Computed values

[DFT (PBEsol)] YHg2 [P6/mmm]: average volume per atom = 23 Å³/atom; vs measured: volume 23.23 Å³/atom (diffraction)
[HISS] ordered Sn₀.₅Ge₀.₅O₂ [Pmmm]: minimum optical phonon frequency ω_min at the Γ point (imaginary modes negative) = 94.76 cm-1
[r2SCAN+D3(BJ)] Ca2In2S5 [P-3m1]: me* = 0.23 m_0
[HSE06+D3] BaSb₂O₄ [R3̄m]: computed electronic band gap = 2.9 eV
[SevenNet-0 (machine-learned potential)] W₃Ta₂C₅ [P6̄m2]: GH = 116.0 GPa, modulus of elasticity (Hill average) = 312.1 GPa, C11 = 462.4 GPa, C12 = 255.5 GPa, C13 = 237.4 GPa, C33 = 664.1 GPa
[DFT (PBEsol)] TaV₂W₂Mo [Amm2]: density of states N(E) averaged over approximately EF ± 0.2 eV = 0.830 states/eV per atom, GH = 87.55 GPa, modulus of elasticity (Hill average) = 235.3 GPa, directionally averaged bare plasma frequency = 6.720 eV, direction-averaged resistivity scaling figure of merit (ρ0λ) = 6.627 10⁻¹⁶ Ω m², VRH Poisson's ratio = 0.344
[DFT (r2SCAN)] Ca₂NiN₂ [I4/mmm]: average volume per atom = 15 Å³/atom; vs measured: volume 15.56 Å³/atom (297 K, diffraction)
[DFT (PBEsol)] YRh2Sn [I4/mmm] (remark: without LO-TO splitting): highest Γ-point phonon frequency = 213 cm-1
[hybrid DFT (HSE06)] MgInGa₄O₈ [F4̄3m]: minimum optical phonon frequency ω_min at the Γ point (imaginary modes negative) = 130.9 cm-1
[SOGGA11] CrNi [P4/mmm] (remark: without LO-TO splitting): highest Γ-point phonon frequency = 264 cm-1
[mBEEF] RbNaMgSe2 [I-4m2]: ΔHf = -1.3 eV per atom
[r2SCAN0+SOC] Sc2AlInO6 [P21/c]: computed smallest valence-to-conduction band gap at the same k-point = 7.248 eV
[PET-OMat-S (machine-learned potential)] LiZrIrSn [F4̄3m]: GH = 71.64 GPa, modulus of elasticity (Hill average) = 183.1 GPa, C11 = 199.4 GPa, C12 = 106.3 GPa, C44 = 95.67 GPa, VRH Poisson's ratio = 0.278
[PBEsol+DMFT] LuAlNb2O8 [Cm]: largest screened d-shell local moment in the paramagnetic phase = 0.000 μ_B, maximum instantaneous local moment of a d shell = 1.372 μ_B
[vdW-DF2] NiPtO3 [R-3]: magnetic moment = 0.0 μB/atom
[hybrid DFT (HSE06)] SrYAl₂Ga₂ [Imm2]: bulk elastic modulus = 63 GPa